[GGA-PBE] cubic perovskite LaAlO3, +3% equibiaxial strain in (111): calculated smallest valence-to-conduction band gap at the same k-point = 3.347 eV; vs measured: unstrained LaAlO3 (R-3c): band gap = 5.6 eV (single crystal, optical measurement)
[PET-OMat-S (machine-learned potential)] PdNi6 in Immm, #71, +0.8% equibiaxial strain in (010): atomic volume = 11.5 A^3/atom
[GGA-PBEsol] HfWO4 in C2/m, #12: average DOS within approximately ±0.4 eV of the Fermi level = 0.313 states/eV per atom
[GGA-PBE] ordered Zr0.25Ti0.75Si in Pm, #6, [010] axis strained uniaxially by -3%: longest Ti–X distance (X = first-shell neighbor) = 2.909 angstrom, average strain perpendicular to the loading direction = 0.950 %
[PBE+rVV10L] Hf3VCN3 in Amm2: average DOS within approximately ±0.2 eV of the Fermi level = 0.363 states/eV per atom, spin polarisation near the Fermi level = 11.81 %, maximum site-projected spin moment = 0.972 Bohr magnetons
[MACE-MPA-0 (machine-learned potential)] bunsenite (NiO), -1.6% equibiaxial strain in (110) (remark: not the ground state): atomic volume = 9.4 A^3/atom; vs measured: unstrained NiO (Fm-3m): volume = 9.08 Å³/atom (diffraction)
[r²SCAN] ordered In0.4Ga0.6N in R3m, #160, strained +1.5% in shear between [1-100] and [11-20]: total energy per atom referenced to zero strain = 0.842 meV per atom, stress in shear = 1.348 GPa
[GGA-PBE] VO2 in I4/m, #87: average DOS within approximately ±0.4 eV of the Fermi level = 0.492 states/eV per atom, maximum site-projected spin moment = 1.021 Bohr magnetons
[r²SCAN] LiSbMn2O6 in P4mm: maximum site-projected spin moment = 2.840 Bohr magnetons
[GGA-PBEsol] K3Ru2OBr10 in I4/mmm: mass per unit volume = 4.060 g/cm3, mean NN distance = 2.539 angstrom, lattice parameter a = 7.241 angstrom, lattice constant c = 17.70 angstrom, average distance from the Ru site to its first coordination shell = 1.780 angstrom
[GGA-PBE] ScInN2 in R-3m: hole conductivity effective mass (directional harmonic mean) = 0.413 mₑ, isotropic shear modulus μ (Hill approximation) = 98.28 GPa, VRH-averaged elastic modulus E = 249.2 GPa, elastic constant C11 = 356.5 GPa, elastic constant C12 = 103.7 GPa
[GGA-PBEsol] MnCoTi2O6 in R3, #146 (remark: not the ground state): heat of formation = -2.32 eV atom⁻¹
[PBE+D3(BJ)] ordered HfS1.5Se0.5 in P-3m1, #164: average electron effective mass = 0.54 mₑ
[GGA-PBEsol] Sc2Se2Te, 2D form, in-plane strain: +2.4%, biaxial: lowest zone-centre optic mode frequency (negative when imaginary) = 58.52 cm⁻¹
[r²SCAN+rVV10] Hf3ZrSe8 in C2/m, -1% biaxial strain in the (100) plane: hole conductivity effective mass (directional harmonic mean) = 0.261 mₑ
[GLLB-SC] AlB7N8 in Cm (remark: doubtful): hole conductivity effective mass (directional harmonic mean) = 1.167 mₑ
[GGA-PBEsol] ordered PbSe0.5Te0.5 in P3m1, #156: calculated smallest valence-to-conduction band gap at the same k-point = 0.829 eV; vs measured: PbSe0.5Te0.5 (alloy, Fm-3m): band gap = 0.3 eV (300 K, optical gap)
[GGA-PBEsol] LaRh2InPb in I4mm, #107: mass per unit volume = 9.936 g/cm3, mean NN distance = 2.770 angstrom, lattice parameter a = 4.461 angstrom, lattice constant c = 11.20 angstrom, average Pb-site bond length (5 nearest neighbors) = 2.688 angstrom
[vdW-DF-C09] KLaZr2O6 in Imm2, #44 (remark: doubtful: it includes the strain energy of another functional's geometry): heat of formation = -3.47 eV atom⁻¹
[GGA-PBE] NaCrP2S7 in C2, #5: lattice parameter a = 8.646 angstrom, unit-cell edge length b = 9.755 angstrom, lattice constant c = 6.679 angstrom, mass per unit volume = 2.189 g/cm3, mean NN distance = 2.172 angstrom, β angle of the conventional unit cell = 103.4 deg
[MACE-MPA-0 (machine-learned potential)] SrScGaO4 in I4mm, #107: atomic volume = 12.7 A^3/atom
[PET-MAD-S 1.6 (machine-learned potential)] pyrite-type ZnSe2: heat of formation = -0.44 eV atom⁻¹
[GGA-PBE] BAlN2 in P-6m2: atomic volume = 10.2 A^3/atom
[r²SCAN] monoclinic CoSb2 in P2_1/c, #14, [100] axis strained uniaxially by +2.4%: atomic volume = 20.3 A^3/atom